Simulation summary

SrCoS2O8 (space group C2/m, no. 12) by PBEsol => arithmetic mean of the Voigt and Reuss shear moduli 25.75 GPa, Young's modulus (Voigt–Reuss–Hill average) 67.24 GPa, highest spin magnetic moment among all atomic sites 2.547 μB, Poisson's ratio (Hill) 0.305, longitudinal sound velocity v_l (polycrystalline) 5.032 km s⁻¹, speed of sound (shear waves, polycrystal) 2.663 km s⁻¹
Li2InGaSe2Te2 (space group C2, no. 5) by HSE06 => calculated band gap 2.53 eV
cesium palladium platinum hydride Cs4PdPtH4 (space group Cmmm, no. 65) by r²SCAN => mean atomic volume 26.7 Å³/atom
indium gallium aluminum nitride InGaAl2N4 (space group I-4, no. 82), +1.5% biaxial strain in the (001) plane by HSE06 => calculated band gap 3.20 eV
BaHBrCl (space group Pm), at 2 GPa by PBEsol => mean atomic volume 24.4 Å³/atom
SrFe2PAs (space group I4mm, no. 107) by PET-OMAD-S (machine-learned potential) => bulk modulus 80 GPa
tantalum silicide TaSi2 (space group Cmcm, no. 63) by PET-OMAD-S (machine-learned potential) (remark: doubtful: it relaxed to a cell whose proportions differ from the given one's by over 8%) => mean atomic volume 14.6 Å³/atom [measured: TaSi2 (P6422): volume 14.47 Å³/atom (diffraction)]
intermetallic VIrGa (space group I4mm, no. 107) by LDA => D(E) averaged from about 0.2 eV below to about 0.2 eV above E_F 0.792 states/eV per atom, average Fermi velocity 2.897 10⁵ m/s
CaBiBS4 (space group C2/m, no. 12) by rev-vdW-DF2 => formation enthalpy -0.99 eV/atom
intermetallic Ti4RhIn (space group P4/mmm, no. 123) by r²SCAN => ρ_calc 6.705 g/cm3, mean nearest-neighbour distance 2.772 angstrom, cell parameter a 3.066 angstrom, unit cell dimension c 10.78 angstrom, mean distance between the Ti site and its first-shell neighbors 2.909 angstrom
aluminum hafnium nitride AlHf4N4 (space group I4/m, no. 87), at 16 GPa by HSEsol+SOC => D(E) averaged from about 0.2 eV below to about 0.2 eV above E_F 0.326 states/eV per atom
Be3Zn3S5Se (space group P3m1, no. 156), -2% biaxial strain in the (0001) plane by PBEsol => strain energy 7.532 meV per atom, mean in-plane stress (negative in compression) -3.619 GPa
Be4Zn4S7Se (space group P3m1) by PET-OMat-S (machine-learned potential) (remark: without LO-TO splitting) => ω_max(Γ) 608 cm⁻¹
SnTiSi2O7 (space group C2, no. 5), on the lattice of SnZrSi2O7 by LC-ωPBE => calculated lowest direct bandgap 7.958 eV
Ti3Mo3Ge2Si (space group P-62m), -1% uniaxial strain along [0001] by HSE06 => lowest Γ-point phonon frequency excluding acoustic modes (imaginary reported as negative) 127.9 cm⁻¹
Cd3Sn2Se4Te (space group R3m), on the lattice of Pb3Sn2Se4Te by PBEsol (remark: doubtful) => D(E) averaged from about 0.2 eV below to about 0.2 eV above E_F 0.133 states/eV per atom